Task: estimate the LDA (VWN) result for the (0001) surface of A-type Y2O3 in P-3m1 (11.6 Å film).
Answer: computed smallest direct gap 4.149 eV
In the lab, bulk Y2O3 (Ia-3) shows a band gap of 5.7 eV.

Q: What does GGA-PBE give for Al2In3As2Sb3 in Imm2?
A: The lowest zone-center optical phonon frequency (negative if imaginary) is 36.75 cm^-1.

Task: estimate the SevenNet-0 (machine-learned potential) result for the (100) surface of MoCo2B4 in Immm (4.5 Å film).
Answer: surface energy γ 2.58 J m-2

Q: What does GGA-PBE give for a (11-20)-oriented Al3GaPAs3 surface in R3m (d_slab = 6.0 Å)?
A: The computed smallest direct gap is 0.430 eV.

Task: estimate the LDA result for a Sn atom occupying a Ga lattice site (site 3 of 4) in AlGa2N3 in P3m1 (substitution level 1/16).
Answer: computed largest eigenvalue gap in the neighborhood of the Fermi level 2.240 eV and computed energy separation between the highest filled and lowest empty states 0.000 eV
Measurements on AlGa2N3 (alloy, P63mc) find a band gap of 4.09 eV (film, photoluminescence peak).

Q: What does PET-OMat-S (machine-learned potential) give for GaLaMg in P-62m?
A: The C44 is 42.76 GPa.

Q: What does GGA-PBEsol give for ZnCdMg2O4 in P3m1?
A: The directional harmonic mean hole mass ⟨1/m_h*⟩⁻¹ is 1.063 m_e, the G_H is 34.41 GPa, the aggregate Young's modulus Y (VRH) is 94.10 GPa, the C11 is 163.9 GPa and the C12 is 93.54 GPa.

Q: What does GGA-PBEsol give for a (100)-oriented D023 zirconium trialuminide surface in I4/mmm (d_slab = 6.0 Å)?
A: The surface energy γ is 1.88 J m-2.

Task: estimate the rev-vdW-DF2 result for a neutral Te-on-Se antisite defect (site 3 of 4) in WSeTe in P3m1 (36-atom supercell).
Answer: computed largest eigenvalue gap in the neighborhood of the Fermi level 0.453 eV and computed energy separation between the highest filled and lowest empty states 0.453 eV

Q: What does r²SCAN give for a (111) thin film of Ag3Ni (ca. 9 Å thick, outermost silver exchanged for platinum) (remark: doubtful)?
A: The workfunction is 5.28 eV.

Q: What does GGA-PBE give for Hf substituting for Y in AlB2-type YB2 in P6/mmm (1 in 8)?
A: The ΔE_sub is -0.98 eV.

Task: estimate the PBE+D4 result for a N atom occupying a C lattice site (site 1 of 5) in 15R-carborundum in R3m (substitution level 1/20) (remark: doubtful: it includes the strain energy of another functional's geometry).
Answer: ΔE_sub -0.39 eV

Q: What does GGA-PBEsol give for a (001) thin film of nickel diphosphide (ca. 14 Å thick, outermost phosphorus exchanged for selenium)?
A: The mean distance to the closest neighbouring atom is 2.214 Å, the out-of-plane distance between the outermost atoms is 12.45 Å and the nearest-neighbour separation between a substitutional atom and the host film is 2.304 Å.

Task: estimate the r²SCAN result for a (001)-oriented Ti2FeS2Se2 surface in C2/m (d_slab = 10.5 Å) (remark: doubtful).
Answer: D(E_F) 0.541 states/eV per atom

Task: estimate the GGA-PBE result for the (110) surface of rock-salt PbSe in Fm-3m (19.8 Å film).
Answer: surface energy γ 0.35 J m-2

Q: What does GGA-PBE give for a (10-10)-oriented CrHf2N3 surface in P-3m1 (d_slab = 11.0 Å)?
A: The workfunction is 3.78 eV.

Task: estimate the LDA result for a neutral Cl self-interstitial in cadmium dichloride in R-3m (48-atom supercell).
Answer: M_tot per cell 1 μ_B and max. atomic spin moment m_s 0.497 μ_B

Task: estimate the RPBE result for the (110) surface of Ni2MnIn in Fm-3m (8.4 Å film).
Answer: N(E) within ~0.2 eV of E_F 0.661 states/eV per atom, spin polarization near the Fermi level -19.91 % and max. atomic spin moment m_s 3.988 μ_B

Q: What does LDA give for a (100)-oriented lithium gallium disulfide surface in Pmn21 (d_slab = 17.1 Å) (remark: doubtful: it includes the strain energy of another functional's geometry)?
A: The surface energy γ is 0.53 J m-2.

Task: estimate the HSEsol result for a (11-20)-oriented ZnMgSSe surface in P3m1 (d_slab = 4.1 Å).
Answer: computed smallest direct gap 4.066 eV

Task: estimate the r²SCAN result for GaIn4As5 in Imm2.
Answer: formation enthalpy -0.40 eV atom⁻¹

Task: estimate the r²SCAN result for Ga3Al2Sb5 in Imm2.
Answer: average volume per atom 29.1 Å^3/atom

Q: What does r²SCAN give for GaIn2PSb2 in I-4m2?
A: The a is 4.377 Å, the unit-cell parameter c is 18.65 Å, the density ρ is 5.335 g/cm^3, the mean distance to the closest neighbouring atom is 2.632 Å and the average distance from In to its 4 nearest neighbors is 2.701 Å.

Task: estimate the vdW-DF-cx result for a 2D slab of MoWTe4 in Cm (2-layer-thick film).
Answer: effective mass of electrons 0.48 m_e

Task: estimate the SevenNet-0 (machine-learned potential) result for Zn3CdMg2O6 in R3.
Answer: transverse acoustic velocity v_T in polycrystalline form 2.797 km/s and Debye temperature from elastic constants 398.2 K

Task: estimate the GGA-PBE result for Al substituting for Ge in LaCu2Ge2 in I4/mmm (1 in 10).
Answer: ΔE_sub 0.34 eV

Task: estimate the vdW-DF-C09 result for the neutral S vacancy (site 3 of 3) in Mo2S3Se in P3m1 (supercell size: 24 atoms, reference: pure elements) (remark: doubtful: it includes the strain energy of another functional's geometry).
Answer: formation energy 3.74 eV

Q: What does r2SCAN+D3(BJ) give for a neutral H interstitial in Au in Fm-3m (27-atom cell) (remark: doubtful)?
A: The N(E) within ~0.4 eV of E_F is 0.288 states/eV per atom.

Q: What does PET-OMat-S (machine-learned potential) give for AgCu3Mg2 in R-3m (remark: doubtful: the cell and its end members may not have kept one structure)?
A: The mixing enthalpy with respect to Fd-3m MgCu2 and Fd-3m MgAg2 is 19.94 meV/atom.

Q: What does MACE-MPA-0 (machine-learned potential) give for a Zn atom occupying a B lattice site in w-boron nitride in P63mc (substitution level 1/18)?
A: The ΔE_sub is 5.34 eV.

Q: What does PW91 give for a (010)-oriented BiLuLi2S4 surface in C2/m (d_slab = 9.6 Å) (remark: doubtful: it includes the strain energy of another functional's geometry)?
A: The surface energy γ is 0.82 J m-2.

Task: estimate the GGA-PBE result for a (100)-oriented NiPtCo surface in Imm2 (d_slab = 6.6 Å).
Answer: net spin moment 1.04 μB/atom